{"formula": "cubic Ba2BiTaO6", "sg": "Fm-3m, #225", "case": "-0.75% [001] uniaxial strain", "xc": "PBE", "average volume per atom [Å^3/atom]": 16.2}
{"formula": "GeSiCSn", "sg": "R3m", "xc": "r²SCAN", "electronic density of states near the Fermi level (within about 0.2 eV) [states/eV per atom]": 0.355, "average v_F [10⁵ m/s]": 8.334}
{"formula": "Ga2AlAs3", "sg": "P3m1", "xc": "PBE+D3(BJ)", "formation energy [eV per atom]": -0.34}
{"formula": "high cristobalite (silica)", "xc": "PET-OMAD-S+D3(BJ) (machine-learned potential)", "average volume per atom [Å^3/atom]": 17.0, "experiment": "volume = 15.04 Å³/atom (diffraction)"}
{"formula": "Al3Sb2As", "sg": "I-4m2, #119", "xc": "optB88-vdW", "lowest optical-branch frequency at the BZ center (negative for an imaginary mode) [cm^-1]": 64.58}
{"formula": "epsilon-iron monosilicide", "sg": "P2_13, #198", "case": "+1.6% (001) biaxial strain", "xc": "PBEsol", "remark": "doubtful: the gap is so narrow that the bands may be crossed or inverted", "computed E_g [eV]": 0.09, "experiment": "unstrained FeSi (B20 (ε), P213): band gap = 0.05 eV"}
{"formula": "CSi3O8", "sg": "Fmm2, #42", "xc": "r²SCAN", "formation energy [eV per atom]": -2.42}
{"formula": "Li7TaO6", "sg": "R3, #146", "case": "+0.75% [1-100] uniaxial strain", "xc": "PBEsol", "average volume per atom [Å^3/atom]": 9.2}
{"formula": "RbKBrI", "sg": "P4/mmm", "case": "+3.6% biaxial strain in the (001) plane", "xc": "PBE", "strain component in the direction normal to (001) [%]": -1.095}
{"formula": "InAlN2", "sg": "P3m1, #156", "xc": "PBE", "computed E_g [eV]": 0.62, "experiment": "Al0.5In0.5N (alloy, wurtzite, P63mc): optical gap = 2.56 eV (film, sputtered on sapphire, degenerate n-type 10^20-10^21 cm-3, Burstein-Moss shifted)"}
{"formula": "Ag3Au2InSn2", "sg": "Pm, #6", "case": "-2.4% [001] uniaxial strain", "xc": "r²SCAN", "longest Ag–neighbour distance in the first coordination sphere [Å]": 3.341, "average transverse strain [%]": 0.983}
{"formula": "HfZrO4", "sg": "C2/m", "xc": "SevenNet-0 (machine-learned potential)", "lowest optical-branch frequency at the BZ center (negative for an imaginary mode) [cm^-1]": 69.09}
{"formula": "NaCl-type indium antimonide", "xc": "PBE", "electronic density of states near the Fermi level (within about 0.2 eV) [states/eV per atom]": 0.662, "average v_F [10⁵ m/s]": 9.652}
{"formula": "C15 MgZn2", "xc": "LDA", "average volume per atom [Å^3/atom]": 15.1, "experiment": "MgZn2 (P63/mmc): volume = 16.23 Å³/atom (diffraction)"}
{"formula": "SrFe2SnO6", "sg": "P4/mmm, #123", "case": "external pressure of 1.5 GPa", "xc": "r²SCAN", "computed E_g [eV]": 0.00}
{"formula": "Pr2Mn3Ge4", "sg": "P2_1/c, #14", "xc": "PBE", "lattice parameter along the a axis [Å]": 7.133, "b [Å]": 7.198, "c-axis length [Å]": 7.220, "interaxial angle β in the conventional cell [degrees]": 111.0}